First-principles data

We ran HISS on NbWMo4 [Cmmm] and found that its bulk modulus is 291 GPa.
We ran GGA-PBEsol on tetragonal Rh<sub>3</sub>Ag<sub>2</sub>In [P4/mmm, #123] and found that its bulk modulus is 177 GPa.
When trigonal Cr<sub>2</sub>Ga<sub>2</sub>Se<sub>5</sub> [P-3m1, #164] is calculated with r²SCAN+rVV10, the bulk modulus is 43 GPa.
When trigonal Ti<sub>2</sub>NiF<sub>9</sub> [P-3m1, #164] is calculated with GGA-PBEsol, the bulk modulus is 87 GPa.
We ran r²SCAN on cubic TaAs [Fm-3m, #225] and found that its bulk modulus is 167 GPa.
When cubic Pd<sub>7</sub>Cd [Fm-3m, #225] is calculated with PET-MAD-S 1.6 (machine-learned potential), the bulk modulus is 159 GPa.
When rhombohedral HgAl<sub>4</sub>As<sub>4</sub>Se [R3m, #160] is calculated with PET-OMAD-S+D3(BJ) (machine-learned potential), the bulk modulus is 69 GPa.
When rhombohedral InSbF<sub>6</sub> [R-3, #148] is calculated with SevenNet-l3i5 (machine-learned potential), the bulk modulus is 14 GPa.
We ran MACE-MPA-0 (machine-learned potential) on hexagonal Fe<sub>3</sub>GaSn<sub>2</sub> [P6/mmm, #191] (remark: not the ground state) and found that its bulk modulus is 106 GPa.
When chalcopyrite CuGaS2 [I-42d] is calculated with PET-MAD-S 1.6+D3(BJ) (machine-learned potential), the bulk modulus is 82 GPa. Experiment gives it a bulk modulus of 96 GPa.
When rhombohedral CaTcF<sub>6</sub> [R-3, #148] is calculated with PET-MAD-S 1.6 (machine-learned potential), the bulk modulus is 60 GPa.
We ran PET-OMAD-S (machine-learned potential) on orthorhombic Al<sub>2</sub>NP [Pmn2<sub>1</sub>, #31] and found that its bulk modulus is 118 GPa.
We ran MACE-MPA-0 (machine-learned potential) on V3Ru2 [C2/m] and found that its bulk modulus is 244 GPa.
We ran MACE-MPA-0 (machine-learned potential) on Cu3Au-type VPt<sub>3</sub> and found that its bulk modulus is 256 GPa.
When hexagonal Mn<sub>2</sub>Fe<sub>3</sub>Ge [P6<sub>3</sub>/mmc, #194] is calculated with r²SCAN, the bulk modulus is 120 GPa.
When tetragonal Ti<sub>6</sub>CoCu [I4/mmm, #139] is calculated with GGA-PBEsol, the bulk modulus is 138 GPa.
When orthorhombic Mg<sub>3</sub>VO<sub>4</sub> [Cmmm, #65] is calculated with SevenNet-0 (machine-learned potential), the bulk modulus is 117 GPa.
When Sn3GeS4Se4 [P2/m] is calculated with PET-MAD-S 1.6+D3(BJ) (machine-learned potential), the bulk modulus is 37 GPa.
We ran r²SCAN on Ti2BiAs [R-3m] and found that its bulk modulus is 99 GPa.
When cubic Lu<sub>2</sub>Zr<sub>2</sub>S<sub>7</sub> [Fd-3m, #227] (same cell size and shape as La<sub>2</sub>Zr<sub>2</sub>S<sub>7</sub>) is calculated with r²SCAN, the bulk modulus is 61 GPa.
When tetragonal Hf<sub>5</sub>IrGa<sub>2</sub> [I4/mmm, #139] is calculated with MACE-MPA-0 (machine-learned potential), the bulk modulus is 133 GPa.
We ran MACE-MPA-0 (machine-learned potential) on tetragonal PtNi<sub>2</sub>In [I-4m2, #119] and found that its bulk modulus is 164 GPa.
We ran SevenNet-0 (machine-learned potential) on Ti2Zr2O [P4/mmm] and found that its bulk modulus is 154 GPa.
We ran PET-MAD-S 1.6 (machine-learned potential) on Sn2GeSi5 [Ima2] and found that its bulk modulus is 69 GPa.